Task: estimate the GW (G₀W₀@r2SCAN) result for MgAl4O7 (magnesium aluminum oxide) (C2/c, no. 15).
Answer: theoretical minimum direct energy gap 7.77 eV, Z_VBM 0.80 and QP renormalization factor Z_CBM 0.87

Task: estimate the GW (G₀W₀@r2SCAN) result for α-SnSe (Pnma).
Answer: theoretical minimum direct energy gap 1.55 eV, Z_VBM 0.77, QP renormalization factor Z_CBM 0.79, bandgap calculated with spin–orbit coupling (SOC) 1.28 eV and theoretical direct band gap with SOC 1.53 eV
As measured, it has a smallest direct gap of 1.07 eV (orthorhombic (GeS-type, Pnma), single crystal, 20 K, photoreflectance) and a band gap of 0.9 eV (orthorhombic).

Task: estimate the r2SCAN+rVV10 result for K2AgCuCl4 (potassium silver copper chloride) (Imma, no. 74).
Answer: theoretical minimum direct energy gap 2.47 eV

Q: What does DFT-HSE06 give for BaAg2Ta2O7 (barium silver tantalum oxide) (I4/mmm, no. 139)?
A: The theoretical minimum direct energy gap is 2.98 eV, the bandgap calculated with spin–orbit coupling (SOC) is 2.72 eV and the theoretical direct band gap with SOC is 2.90 eV.

Q: What does DFT-r2SCAN give for Sc2HfS5 (scandium hafnium sulfide) (Cmcm, no. 63)?
A: The theoretical minimum direct energy gap is 1.89 eV and the bandgap calculated with spin–orbit coupling (SOC) is 1.75 eV.

Task: estimate the DFT-r2SCAN result for rubicline (AlRbSi3O8).
Answer: theoretical minimum direct energy gap 5.74 eV

Q: What does DFT-HSE06 give for K2Cr2UTe6 (potassium chromium uranium telluride) (C2/m, no. 12)?
A: The theoretical minimum direct energy gap is 1.33 eV.

Q: What does DFT-HSE06 give for Ac2MnFeO6 (actinium manganese iron oxide) (Cmmm, no. 65)?
A: The theoretical minimum direct energy gap is 2.67 eV and the bandgap calculated with spin–orbit coupling (SOC) is 2.45 eV.

Q: What does DFT-HSE06 give for C8H8N2Br2 (C2/m, no. 12)?
A: The theoretical minimum direct energy gap is 5.17 eV and the bandgap calculated with spin–orbit coupling (SOC) is 5.04 eV.

Task: estimate the DFT-r2SCAN result for NaCeS2 (R-3m).
Answer: theoretical minimum direct energy gap 0.86 eV

Q: What does DFT-HSE06 give for Cs3VO3Se (P21/m)?
A: The theoretical minimum direct energy gap is 3.99 eV and the bandgap calculated with spin–orbit coupling (SOC) is 3.96 eV.

Q: What does DFT-HSE06 give for (H3O)Sc(H5O2)F5·2H2O (Pc)?
A: The theoretical minimum direct energy gap is 8.35 eV and the bandgap calculated with spin–orbit coupling (SOC) is 8.29 eV.

Task: estimate the DFT-HSE06 result for CsYW2O8 (cesium yttrium tungsten oxide) (P-3m1, no. 164).
Answer: theoretical minimum direct energy gap 6.30 eV, bandgap calculated with spin–orbit coupling (SOC) 6.13 eV and theoretical direct band gap with SOC 6.23 eV

Q: What does DFT-HSE06 give for ZrAs2Te (Pm, no. 6)?
A: The theoretical minimum direct energy gap is 0.66 eV, the bandgap calculated with spin–orbit coupling (SOC) is 0.16 eV and the theoretical direct band gap with SOC is 0.62 eV.

Q: What does r2SCAN+rVV10 give for FrTl3Cl4 (francium thallium chloride) (Cmmm, no. 65)?
A: The theoretical minimum direct energy gap is 3.19 eV, the bandgap calculated with spin–orbit coupling (SOC) is 2.77 eV and the theoretical direct band gap with SOC is 2.87 eV.

Q: What does r2SCAN+rVV10 give for Na3La2ScSe6 (sodium lanthanum scandium selenide) (C2/m, no. 12)?
A: The theoretical minimum direct energy gap is 2.44 eV.

Task: estimate the DFT-HSE06 result for Cs2TlVSe4 (I-42m).
Answer: theoretical minimum direct energy gap 2.45 eV, bandgap calculated with spin–orbit coupling (SOC) 2.39 eV and theoretical direct band gap with SOC 2.40 eV

Q: What does DFT-HSE06 give for MgCdNp2O8 (magnesium cadmium neptunium oxide) (Cmmm, no. 65)?
A: The theoretical minimum direct energy gap is 3.30 eV.

Task: estimate the DFT-HSE06 result for Ca5Ti2N6 (C2/c).
Answer: theoretical minimum direct energy gap 2.81 eV and bandgap calculated with spin–orbit coupling (SOC) 2.79 eV

Task: estimate the DFT-HSE06 result for MnLi4Si2S7 (Cc, no. 9).
Answer: theoretical minimum direct energy gap 4.19 eV

Task: estimate the DFT-HSE06 result for 18H-SiC (P3m1).
Answer: theoretical minimum direct energy gap 4.12 eV and bandgap calculated with spin–orbit coupling (SOC) 2.89 eV
Experiment gives SiC (3C, F-43m) a smallest direct gap of 6.0 eV (298 K). Experiment gives SiC (4H) a band gap of 3.2 eV (approximate value).

Q: What does DFT-HSE06 give for CsLiMnSe2 (cesium lithium manganese selenide) (I-4m2, no. 119)?
A: The theoretical minimum direct energy gap is 3.57 eV.

Q: What does r2SCAN+rVV10 give for BaAgRhCl6 (barium silver rhodium chloride) (P312, no. 149)?
A: The theoretical minimum direct energy gap is 1.68 eV.

Q: What does DFT-HSE06 give for Tl2AgCrCl6 (thallium silver chromium chloride) (C2/m, no. 12)?
A: The theoretical minimum direct energy gap is 2.99 eV and the bandgap calculated with spin–orbit coupling (SOC) is 2.95 eV.